Calculated properties

DFT (r2SCAN) run on K3CuF6 (potassium copper fluoride) [Ia-3] finished: average volume per atom = 17.3 Å^3/atom
r²SCAN+rVV10 run on TiSeS [P63mc] finished: ρ = 4.27 g cm⁻³, atomisation energy per atom = 4.83 eV atom⁻¹
r²SCAN+U run on MgNi3O4 (magnesium nickel oxide) [P6_3mc] finished: net spin moment = 0.00 Bohr magnetons per atom
DFT (r2SCAN) run on ScNi [Cmcm] finished: E_form = -0.44 eV atom⁻¹; vs expt.: ScNi (Pm-3m): formation enthalpy -89.4 kJ/mol (powder, direct synthesis calorimetry)
DFT (r2SCAN) run on La3Mo2N6 (lanthanum molybdenum nitride) [I4/mmm] finished: average volume per atom = 14.6 Å^3/atom
DFT (r2SCAN) run on Ba2La7As3Se6 [I4/mmm] finished: net spin moment = 0.00 Bohr magnetons per atom
DFT (r2SCAN) run on Li5AuO4 (lithium gold oxide) [I-4] finished: average volume per atom = 9.6 Å^3/atom
DFT (PBEsol) run on Ti13Rh4Pt15N6 (titanium rhodium platinum nitride) [Pm-3m] finished: E_form = -1.10 eV atom⁻¹
DFT (r2SCAN) run on Lu2OCl4 [Pnna] finished: average volume per atom = 26.7 Å^3/atom
DFT (r2SCAN) run on ZrSn2O6 (zirconium tin oxide) [Pbcn] finished: net spin moment = 0.00 Bohr magnetons per atom
hybrid DFT (HSE06) run on Ba2BiAlO6 (barium bismuth aluminum oxide) [Fm-3m] finished: calculated Eg (direct) = 1.19 eV, calculated band-gap energy (incl. SOC) = 1.23 eV
hybrid DFT (HSE06) run on CuGaTeS [Cc] finished: calculated band gap = 1.62 eV